Computed values

PBE predicts that ordered InSb0.5As0.5 (#115) has a V/N of 32.7 Å^3/atom.
PBEsol gives Ga2AlSb3 (#119) a V/N of 28.8 Å^3/atom.
SevenNet-0 (machine-learned potential) predicts that CaCu5-type GdCo5 has a V/N of 13.9 Å^3/atom. Experiment gives GdCo5 (P6/mmm) a volume of 14.16 Å³/atom (diffraction).
PBEsol gives CrTiHfN3 (#44) a density of states within about 0.2 eV of the Fermi energy of 0.349 states/eV per atom, a spin polarization near EF of -17.91 % and a maximum site-projected spin moment of 1.935 μ_B.
PBE predicts that Cr6Co6C (#227) has a net magnetization of 0.00 μ_B/atom.
rigid-ion Morse (force field) predicts that zirconium silicate (ZrSiO4) (#216) (-1% biaxial strain in the (110) plane) (remark: without LO-TO splitting) has an ω_max(Γ) of 1086 1/cm. Measurements on unstrained ZrSiO4 (zircon, tetragonal, I41/amd) find a highest zone-centre phonon of 1008 cm⁻¹ (Raman spectroscopy).
PBEsol+D3(BJ) gives Ga2SeS (R3m) a lowest optical phonon frequency at Γ (imaginary shown as negative) of 61.55 1/cm.
PBEsol gives Mg2PdZn (#123) a density of states within about 0.2 eV of the Fermi energy of 0.299 states/eV per atom.
GFN1-xTB (tight binding) predicts that NbWS4 (Cm) (+2% biaxial strain in the (100) plane) has a V/N of 16.9 Å^3/atom.
PBEsol gives M'-yttrium tantalate (#13) a total-energy difference E − E_P-4m2 of -195.9 meV per atom.
PBEsol gives Ni2PtPd (#47) a net magnetization of 0.54 μ_B/atom.
PBEsol predicts that Ni6Si2Ge (#174) has a density of states within about 0.2 eV of the Fermi energy of 0.312 states/eV per atom.
HSE06@PBE gives ordered Ge0.125Si0.875 (#38) (at 4.5 GPa) a computed electronic band gap of 0.97 eV.
HSE06@PBE predicts that HfSiO4 (F-43m) has a computed lowest direct bandgap of 6.378 eV.
PBE+D3(BJ) gives Bi2Te3 (R-3m) (+0.5% biaxial strain in the (0001) plane) a computed lowest direct bandgap of 0.212 eV. Measurements on unstrained Bi2Te3 (R-3m) find a smallest direct gap of 0.18 eV.
PBE gives GeSiCSn (Pmm2) a V/N of 18.5 Å^3/atom.
TPSS predicts that Pd5NiGe3 (#38) (-2.4% biaxial strain in the (001) plane) has a V/N of 14.2 Å^3/atom.
PBE predicts that HfTiIr2Si4 (Pm) (at 3 GPa) has a density of states within about 0.2 eV of the Fermi energy of 0.540 states/eV per atom.
PBEsol predicts that PtNiCu2 (#8) has a ΔEf of -0.05 eV atom⁻¹.
PET-OMAD-S (machine-learned potential) predicts that MgCdHgSe3 (#156) has a lowest optical phonon frequency at Γ (imaginary shown as negative) of 22.65 1/cm.
PBE predicts that Ni3Cu5 (P2/m) has a ΔEf of 0.03 eV atom⁻¹.
PBEsol gives In4PAsSb2 (#8) a V/N of 30.5 Å^3/atom.
MACE-MPA-0+D3(BJ) (machine-learned potential) gives Pb3SnTi2O9 (#8) a V/N of 13.1 Å^3/atom.
r2SCAN gives rutile MoO2 (P42/mnm) a computed electronic band gap of 0.00 eV.
PBE predicts that GaAl5N4As2 (#156) (+3% biaxial strain in the (0001) plane) has a V/N of 14.9 Å^3/atom.
PET-OMat-S (machine-learned potential) predicts that Ni3In3Sn2 (#6) has a V/N of 19.5 Å^3/atom.
r2SCAN predicts that HfZr2NbN4 (Cmmm) (+2.25% biaxial strain in the (001) plane) has a density of states within about 0.2 eV of the Fermi energy of 0.350 states/eV per atom.
PBE gives TaCr6Sn2Ge4 (#191) a maximum site-projected spin moment of 0.000 μ_B.
PBE+D3(BJ) predicts that SrAl3Ga (Cccm) (remark: doubtful: it includes the strain energy of another functional's geometry) has a ΔEf of -0.26 eV atom⁻¹.
PBEsol gives Pd3As2Se2 (#12) (+3.6% shear strain between [010] and [001]) a density of states within about 0.4 eV of the Fermi energy of 0.389 states/eV per atom, a strain energy per atom of 0.671 meV per atom and a shearing stress (τ) of 0.311 GPa.
GFN1-xTB (tight binding) gives Ge2SiC (#156) (at 1.5 GPa) a V/N of 17.5 Å^3/atom.
PBEsol predicts that yttrium niobate (YNbO4) (#115) (at 12 GPa) has a V/N of 10.6 Å^3/atom. As measured, YNbO4 (C2/c) at ambient pressure has a volume of 12.22 Å³/atom (diffraction).